Calculated properties

Compound & Space group & Case & Functional & Result & measured \\
\hline
Cu2Sb-type manganese aluminum germanide & - & double counting: fixed, kelvin: 600, wavelength: 633 & r²SCAN+DMFT at 600 K with a fixed double counting & E$_g$ from paramagnetic DMFT optics 0.0 eV; reflectance at a wavelength of 633 nm from dynamical mean-field theory 47 % & MnAlGe (P4/nmm): band gap = 0 eV (metallic, no gap) \\
Fe$_3$CoAl$_4$ & #123 & double counting: fixed, kelvin: 600, wavelength: 633 & r²SCAN+DMFT at 600 K with a fixed double counting & E$_g$ from paramagnetic DMFT optics 0.0 eV; reflectance at a wavelength of 633 nm from dynamical mean-field theory 50 %; DMFT-calculated linear absorption coefficient for 633 nm light 56.0 per μm; ratio of DMFT to DFT optical spectral weight up to 0.5 eV 58 %; DMFT-calculated solar-weighted absorptance of the optically smooth metal 47 %; visible light transmittance of a 10 nm metal film (DMFT) 33 % & - \\